First-principles data

ZnGaInO4 [R3m, no. 160], [11-20] axis strained uniaxially by -1% / optB88-vdW / theoretical energy gap 1.21 eV [expt.: unstrained ZnGaInO4 (R-3m): band gap 3.27 eV (powder, optical gap)]
HfTiO4 [C2], +1% biaxial strain in the (001) plane / GLLB-SC / theoretical energy gap 4.78 eV [expt.: HfTiO4 (orthorhombic, Pbcn): optical gap 3.42 eV (film, annealed, indirect allowed transition, XPS Hf:Ti 0.38:0.62, optical absorption)]
Ni6Sn2BiSb [Pmm2] / r²SCAN / theoretical energy gap 0.00 eV
GeSi5N8 [Pm, no. 6] / HSE / theoretical energy gap 5.75 eV
Hf3ZrO8 [Amm2] / GGA-PBEsol / theoretical energy gap 4.35 eV
SnHfO4 [P-3m1, no. 164], at 2 GPa / HSE06@PBE / theoretical energy gap 4.05 eV
Sn3CdO4, 2D sheet / HSE06@PBE / theoretical energy gap 2.27 eV
ThPt5 [P6/mmm], on the lattice of ThCo5 / r²SCAN / theoretical energy gap 0.00 eV [expt.: unstrained ThPt5 (phase not stated): band gap 0 eV (a metal, no gap)]
Ru11Mo [R32, no. 155] / GGA-PBEsol / theoretical energy gap 0.00 eV
B6N5P [P-62m, no. 189], at 1.5 GPa / GFN1-xTB (tight binding) / theoretical energy gap 0.82 eV
rock salt AgCl [Fm-3m, no. 225] / GW (G₀W₀@PBE) / theoretical energy gap 2.18 eV [expt.: band gap 3.33 eV]
CdSn2S3 [P-3m1, no. 164] / mBJ / theoretical energy gap 0.80 eV
GeSi15 [Amm2, no. 38], -0.8% (010) biaxial strain / GFN1-xTB (tight binding) / theoretical energy gap 0.42 eV
Al3Co2NbTi2 [Pmm2, no. 25], [100] axis strained uniaxially by -3.6% / GGA-PBE / theoretical energy gap 0.00 eV
GaBPSb [P3m1], +0.8% biaxial strain in the (10-10) plane / GGA-PBEsol / theoretical energy gap 0.44 eV
Mo4N3 [I4/mmm, no. 139], at 4 GPa / GGA-PBEsol / theoretical energy gap 0.00 eV
CuGa5Se8 [P-42m] / LAK / theoretical energy gap 1.18 eV
InGa4P5 [Imm2] / r²SCAN / theoretical energy gap 1.65 eV
Heusler Zn2CuAu / GGA-PBE / theoretical energy gap 0.00 eV
Zr3HfS8 [Amm2, no. 38] / GGA-PBEsol / theoretical energy gap 0.75 eV
BiNbNa2O6 [R-3, no. 148] / GGA-PBEsol / theoretical energy gap 1.09 eV
PbSb2O6 [P-31m, no. 162], +1.6% (10-10) biaxial strain / HSE06@PBE / theoretical energy gap 3.31 eV [expt.: PbSb2O6 (P-31m): optical gap 3.54 eV (taking the edge as indirect, at an unstated temperature, by diffuse reflectance, on a powder)]
alpha-GaN, -1.5% (0001) biaxial strain / vdW-DF2 / theoretical energy gap 1.34 eV [expt.: unstrained GaN (hexagonal, P63mc): band gap 3.4 eV]
VNb3C2N2 [R3m, no. 160] / LAK / theoretical energy gap 0.00 eV
Yb2Ti2O7 [Fd-3m] / MS2 (remark: 4f levels left out) / theoretical energy gap 3.02 eV
spinel Si3N4, +1.5% biaxial (001) strain at constant perpendicular cell length / HSE06@PBE / theoretical energy gap 4.49 eV [expt.: unstrained Si3N4 (γ, spinel, Fd-3m): band gap 5.05 eV (direct)]
Ni2Pd3Co [Amm2, no. 38] / GGA-PBE / theoretical energy gap 0.00 eV
cubic PbCsBr3 [Pm-3m, no. 221], under uniaxial strain of +3% in the [110] direction, other dimensions fixed / GGA-PBEsol / theoretical energy gap 1.40 eV
W2MoS6 [Cm] / GFN1-xTB (tight binding) / theoretical energy gap 1.53 eV
FeTeS [Pmn21], +2.25% shear strain between [001] and [100] / GW (G₀W₀@PBE) / theoretical energy gap 0.70 eV
B2 MnNi [Pm-3m, no. 221], cell parameters taken from NiAl / GGA-PBE / theoretical energy gap 0.00 eV [expt.: unstrained MnNi (L1_0, P4/mmm): band gap 0 eV (a metal, no gap)]
SiGe7 [P-43m], +1.6% biaxial strain in the (111) plane, other dimensions held / HSE (remark: doubtful: the step to a band edge, which was taken from another method's bands, may not hold here) / theoretical energy gap 0.46 eV